Computed values

When RhAuIn4 (P4/mmm) is calculated with PET-MAD-S 1.6 (machine-learned potential), the B0 is 80 GPa.

We ran MACE-MPA-0 (machine-learned potential) on CrIrNi intermetallic (P2_1/m) and found that its B0 is 240 GPa.

When AuIn intermetallic (P6_3/mmc) is calculated with PBEsol, the B0 is 90 GPa.

When La2MgPb (Fm-3m) is calculated with PBEsol, the B0 is 48 GPa.

When TaCoPtAl intermetallic (Pmma) is calculated with EAM (force field), the B0 is 172 GPa.

We ran r²SCAN on lanthanum nickel copper arsenide (La2NiCuAs2) (P-6m2) and found that its B0 is 96 GPa.

When barium copper silver antimonide (Ba2CuAgSb2) (P-6m2) (1 + 1 superlattice) is calculated with SOGGA, the B0 is 49 GPa.

When Au2InSn intermetallic (P-6m2) (1 + 1 superlattice) is calculated with PBEsol, the B0 is 92 GPa.

When Fe4Al3Si (P4/mmm) is calculated with MACE-MPA-0 (machine-learned potential), the B0 is 173 GPa.

We ran SevenNet-0 (machine-learned potential) on ordered KZn0.5Cd0.5F3 (P4/mmm) (1 + 1 superlattice) and found that its B0 is 59 GPa.

When CuIrAl10 intermetallic (Pmmm) (1 + 1 superlattice) is calculated with PET-MAD-S 1.6 (machine-learned potential), the B0 is 99 GPa.

When Cu3Ru3Ir2 intermetallic (P-6m2) (1 + 1 superlattice) is calculated with PET-OMAD-S (machine-learned potential), the B0 is 262 GPa.

When TiNi2SiGe (P4/mmm) (2 + 2 superlattice) is calculated with MACE-MPA-0 (machine-learned potential), the B0 is 174 GPa.

We ran EAM (force field) on AlAg (P-3m1) (2 + 2 superlattice) (remark: doubtful: it relaxed to a cell whose proportions differ from the given one's by over 8%) and found that its B0 is 93 GPa.

When Hf2Zr3Rh (R-3m) is calculated with SevenNet-0 (machine-learned potential), the B0 is 108 GPa.

When lanthanum zirconium cobalt silicide (LaZrCo2Si2) (P-3m1) is calculated with MACE-MPA-0 (machine-learned potential), the B0 is 116 GPa.

We ran MACE-MPA-0 (machine-learned potential) on Ti8CoIr (P4/m) (1 + 1 superlattice) and found that its B0 is 143 GPa.

When ordered Mg0.5Zn0.5O (P3m1) (2 + 2 superlattice) is calculated with rigid-ion Morse (force field), the B0 is 134 GPa.

When ordered ScAgCuIn0.5Ga0.5 (P-4m2) (1 + 1 superlattice) is calculated with HSE06, the B0 is 97 GPa.

When CoNiIr4Si4 (P-3m1) (1 + 1 superlattice) is calculated with PBEsol, the B0 is 240 GPa.

When NbSeSH (R3m) (1 + 1 superlattice) is calculated with rev-vdW-DF2, the B0 is 59 GPa.

We ran HSE06 on Ca3MgC (Pm-3m) and found that its B0 is 38 GPa.

When Ti2MoRu4Ag intermetallic (P4/mmm) is calculated with PET-MAD-S 1.6 (machine-learned potential), the B0 is 195 GPa.

When LaSc3As2P2 (Cmm2) (2 + 2 superlattice) is calculated with MACE-MPA-0 (machine-learned potential), the B0 is 83 GPa.

When niobium molybdenum arsenide (NbMoAs2) (C2) (3 + 3 superlattice) is calculated with r²SCAN, the B0 is 183 GPa.

When ZnSiSb2 (I-42d) is calculated with PET-OMat-S (machine-learned potential), the B0 is 50 GPa.

We ran PBEsol on ordered Mg0.5Cd0.5Sc2O (R-3m) (1 + 1 superlattice) and found that its B0 is 90 GPa.

Experimentally, ZrV2 (Fd-3m) has a bulk modulus of 135.1 GPa (resonant ultrasound spectroscopy). When C15 ZrV2 (Fd-3m) is calculated with PBEsol, the B0 is 151 GPa.

We ran PET-OMAD-S (machine-learned potential) on Ca2Pt2Zn intermetallic (Immm) and found that its B0 is 86 GPa.

When BaSr2Mg intermetallic (P4mm) is calculated with HSE06, the B0 is 13 GPa.

When Pt4CoNi intermetallic (P4/mmm) (1 + 1 superlattice) is calculated with PBEsol, the B0 is 264 GPa.

We ran EAM (force field) on PdPtNi6 (P-3m1) (2 + 2 superlattice) and found that its B0 is 180 GPa.